GGA-PBEsol run on VTaNbC3 [Cm] finished: calculated band gap = 0.00 eV
GGA-PBEsol run on SrCuPbO4 [I4mm] finished: formation energy = -1.39 eV per atom
GGA-PBE run on trigonal LaBiSc2O6 [P-3m1, no. 164] finished: density = 5.853 g/cm³, mean distance to the nearest neighbour = 2.146 Å, lattice constant a = 3.712 Å, lattice constant c = 12.69 Å, mean distance from the Sc site to its 2 nearest neighbours = 2.065 Å
GGA-PBEsol run on ScYN2 [P4/mmm] (remark: without LO-TO splitting) finished: highest zone-center phonon = 527 cm⁻¹
LDA run on monoclinic Sb4P3Cl3 [Cm, no. 8] (remark: doubtful: it includes the strain energy of another functional's geometry) finished: formation energy = -0.20 eV per atom
LDA+SOC run on rock-salt titanium(IV) carbide finished: density of states within about 0.2 eV of the Fermi level = 0.152 states/eV per atom, mean Fermi velocity = 5.447 10⁵ m/s
PET-MAD-S 1.6 (machine-learned potential) run on orthorhombic TiNbO4 [Cmmm, no. 65], -2.25% [100] uniaxial strain finished: volume = 10.9 Å³ per atom
GGA-PBE run on wurtzite aluminium antimonide finished: volume = 30.2 Å³ per atom; vs measured: AlSb (F-43m): volume = 28.86 Å³/atom (diffraction)
PW91 run on Co2PtNi [Cmmm] finished: density of states within about 0.2 eV of the Fermi level = 1.066 states/eV per atom, mean Fermi velocity = 3.290 10⁵ m/s, spin polarisation near the Fermi level = -66.86 %, largest spin moment on one atom = 1.731 μB
GGA-PBEsol run on Fe5PtNi4 [P4/mmm] finished: magnetic moment = 1.61 μB per atom
GGA-PBE run on rhombohedral potassium bismuthate [R-3c, no. 167] (remark: doubtful: the smearing may have much effect on the result) finished: lowest optical phonon at the zone centre (negative if imaginary) = 52.69 cm⁻¹
GGA-PBEsol run on tetragonal Ba2NbPbO6 [P4/mmm, no. 123] finished: volume = 15.2 Å³ per atom